Simulation summary

PBE+D3(BJ) gives SeCl4 in P212121 (remark: doubtful) an effective mass of electrons of 1.90 m_e. PBE0@PBE predicts that SnSi2 in Imm2 has a calculated E_g (direct) of 1.861 eV. GGA-PBEsol predicts that In3Ga2AlP6 in Cm (ε = +2% along [100], all other strain components zero) has an effective mass of electrons of 0.09 m_e. PET-OMat-S (machine-learned potential) predicts that Fe2PtNi5 in Pmm2 (ε = +3% along [001], all other strain components zero) has an elastic strain energy of 8.024 meV per atom and a σ (uniaxial, tension positive) of 7.247 GPa. PBE+D3(BJ) gives Nb2Mo2SSe7 in P3m1 (-0.8% uniaxial strain along [1-100]) a DOS within ~0.4 eV of E_F of 0.387 states/eV per atom, an elastic strain energy of 0.681 meV per atom and a σ (uniaxial, tension positive) of -1.236 GPa. DFT-LDA predicts that Ga4Al4NP7 in Cm (remark: doubtful: the gap is so narrow that the bands may be inverted) has an effective mass of electrons of 0.17 m_e. Measurements on LiH (Fm-3m) find a formation enthalpy of -90.54 kJ/mol (powder, 298.15 K, National Bureau of Standards evaluation of thermochemical measurements). MACE-MPA-0 (machine-learned potential) predicts that rock-salt LiH has a heat of formation of -0.47 eV/atom. As measured, Fe0.8Ni0.2 (alloy) has a saturation moment per atom of 2.22 μB. GGA-PBEsol predicts that Fe4Ni in R-3m has a net magnetic moment μ of 2.17 μB/atom.